Calculated properties

According to r2SCAN+U, ThV2O7 in P21/m has a V/N of 17.2 Å^3/atom. As measured, ThV2O7 (Pna21) has a volume of 14.23 Å³/atom (293 K, diffraction).
At the r2SCAN+rVV10 level, defect chalcopyrite cadmium aluminum sulfide shows a V/N of 22.3 Å^3/atom. When it is measured, the volume is 22.82 Å³/atom (diffraction).
At the HSEsol level, Ca2Ge3O8 in C2/m shows a V/N of 11.3 Å^3/atom.
According to r²SCAN, LaNi2Zn3 in Amm2 has a V/N of 16.2 Å^3/atom.
According to r²SCAN, ZrCu2Zn in Fm-3m has a V/N of 14.6 Å^3/atom. As measured, it has a volume of 14.75 Å³/atom (diffraction).
At the HSEsol level, Ba14RhAg13Sb13H in P-6 shows a V/N of 30.2 Å^3/atom.
At the r²SCAN level, NbAs in Pmmn shows a V/N of 17.4 Å^3/atom. Measurements on NbAs (I41md) find a volume of 17.39 Å³/atom (diffraction).
According to r2SCAN+rVV10, Sr3Bi2O in Cmcm has a V/N of 30.5 Å^3/atom.
At the r²SCAN level, V2CS2 in Cmmm (no spin) shows a V/N of 15.2 Å^3/atom.
At the r²SCAN level, Zn3MoN4 in Pbca shows a V/N of 12.3 Å^3/atom. In experiments on Zn3MoN4 (Pmn21), the volume is 12.33 Å³/atom (295 K, diffraction).
At the r2SCAN+rVV10 level, NiIrSn2 in Pnnm shows a V/N of 18.2 Å^3/atom.
At the r²SCAN level, V3W13SnBi in I4mm shows a V/N of 16.9 Å^3/atom.
According to r2SCAN+rVV10, PbAlVO5 in P31 has a V/N of 14.7 Å^3/atom.
At the r²SCAN level, Ti2Pt3AuAl14 in I4/mmm shows a V/N of 16.7 Å^3/atom.
According to r²SCAN, Mn7Ni8Al5 in R3m has a V/N of 12.3 Å^3/atom.
At the r²SCAN level, Ca7BeNb8F48 in R3m shows a V/N of 18.8 Å^3/atom.
At the HSE level, Cu4TiS4 in R3m shows a V/N of 18.6 Å^3/atom.
According to r²SCAN, Al2Te3 (dialuminum tritelluride) in Cmc21 has a V/N of 32.8 Å^3/atom.
At the r2SCANh level, ZnAl31As31Po in Cm shows a V/N of 23.0 Å^3/atom.
At the r²SCAN level, KNbO3 in P2/c shows a V/N of 16.1 Å^3/atom. In experiments on KNbO3 (P4mm), the volume is 12.98 Å³/atom (diffraction).
At the r²SCAN level, MoO3 in P212121 shows a V/N of 17.1 Å^3/atom. Experimentally, MoO3 (Pnma) has a volume of 12.69 Å³/atom (diffraction).
According to r2SCAN+U, SrCu2Mo2O8 in P-1 (spin polarization neglected) has a V/N of 13.6 Å^3/atom.
According to r2SCAN+rVV10, InPa2O6 in P-3m1 has a V/N of 14.0 Å^3/atom.
According to r2SCAN+rVV10, CsRbWMo2Tc3Sb3Se3 in P21/m has a V/N of 26.2 Å^3/atom.